[r2SCAN+rVV10] TiMgCs2O4 (100) (space group #29): γ_surf = 0.95 J/m^2
[r2SCAN+U+rVV10] Mg2In2Se5 (space group R3m): bulk elastic modulus = 44 GPa
[r2SCAN] PbPt24Ni6Y (space group #123): E_f = -0.19 eV/atom
[HSE06] ScIn5GaAl5TeS17 (space group P1): E_f = -0.99 eV/atom
[r2SCAN] Ti8O15 (space group #12): E_f = -3.26 eV/atom [measured: Ti8O15 (P-1): formation enthalpy -7105 kJ/mol (298 K)]
[the study of a defect (r2SCAN+rVV10, against HSE06's band edges)] Cu3TmI3Br3 (space group #162), H_i: ΔHf of the defect at EF = E_VBM + Eg/2 in its most favorable growth limit = 1.20 eV, formation energy of interstitial H⁺ with the Fermi level at the valence band maximum = 1.35 eV
[HSE06] Al2MgSiC3 (space group #186): calculated minimum direct band gap = 3.45 eV
[r2SCAN] Cr3C6Sb2Te2 (space group #164): shear modulus = 31 GPa, Young's modulus (Y) = 77 GPa
[r2SCAN+rVV10] Re17OsGeAs41 (space group Cm): mean atomic volume = 16.8 Å³/atom
[r2SCAN] Tl2Zr4C3 (space group #166): mean atomic volume = 16.9 Å³/atom
[HSE06] CsBa2La4Al3Ti2Ta2O22 (space group Cmcm): calculated E_gap = 3.41 eV
[r2SCAN] GaMoScGe3 (13-1) (space group #5): γ_surf = 1.23 J/m^2
[RPBE] ThY3Ge3 (space group #161), compare: mixture: volume calculated with the RPBE functional = 26.14 Å³/atom, ΔEf (RPBE) = -0.794 eV/atom
[r2SCAN+rVV10] Ta2Zn4O9 (space group #165): energy separation to the next conduction band at the CBM = 0.57 eV, closest approach in energy of the top valence band to the next lower band around the VBM = 0.00 eV, mh* along the lightest direction = 1.48 mₑ, largest principal effective mass of holes = 1.96 mₑ, depth of the highest opposite-spin valence state below the valence band maximum = 0.00 eV, VB1–VB2 splitting at the VBM = 0.31 eV
[LDA] HfLa7 (space group #225): shear modulus = 20 GPa, Young's modulus (Y) = 51 GPa
[r2SCAN+rVV10] MgTi2O10P2 (space group #14): calculated E_gap = 3.69 eV [measured: band gap 3.37 eV (powder, diffuse reflectance)]
[r2SCAN] Zr3SbO8 (10-1) (space group #1) (remark: may be polar): γ_surf = 0.99 J/m^2
[r2SCAN+rVV10] Gd2O5 (space group C2/m): crystal density = 6.53 g/cm^3, signed distance to the hull of all other phases (positive above) = 106 meV/atom, cohesive energy per atom = 5.90 eV/atom
[r2SCAN] Al6Mg4O13 (space group #217): shear modulus = 50 GPa, Young's modulus (Y) = 132 GPa
[r2SCAN+U] Fe8CuBa7As16O44 (space group #1) (remark: the magnetic order is undecided): net magnetization = 0.01 Bohr magnetons per atom
[r2SCAN] NaLiSiB3 (space group R-3m): E_f = -0.18 eV/atom
[r2SCAN] Pt2KGe (space group #140): net magnetization = 0.00 Bohr magnetons per atom
[r2SCAN] CdW3TaTi (space group #129): bulk elastic modulus = 170 GPa
[r2SCAN] MoSi (001) (space group #129): γ_surf = 2.27 J/m^2
[r2SCAN] MoVO5 (space group #62): largest atomic magnetic moment = 0.43 μB, saturation magnetization = 0.00 T, magnetic energy difference ΔE = E_other − EFM (lowest-energy other order) = -50 meV per magnetic atom [measured: MoVO5 (P4/n): ordered moment 0.41 μB (for V, 2 K, neutron powder diffraction)]
[r2SCAN] SrLa2Cu2ZnTe3Se3 (space group Cm): electronic part of the relative permittivity at the r²SCAN level = 8.13
[r2SCAN+U+rVV10] MgCuTeSe3O10 (space group #2): E_f = -1.20 eV/atom
[r2SCAN] ZrSc7Ca4O16 (011) (space group #26): γ_surf = 1.34 J/m^2
[r2SCAN+rVV10] ZnGaSbTe (space group Pmm2): E_f = -0.35 eV/atom
[r2SCAN, quasi-harmonic to first order] Ti4Au2N3 (space group #164): r²SCAN linear thermal expansion coefficient αc at 300 K = 8.0 ppm/K
[r2SCAN] Au4Cu55Si7 (space group #2): mean atomic volume = 12.0 Å³/atom
[r2SCAN] MgBi2O6 (space group #150): E_f = -1.34 eV/atom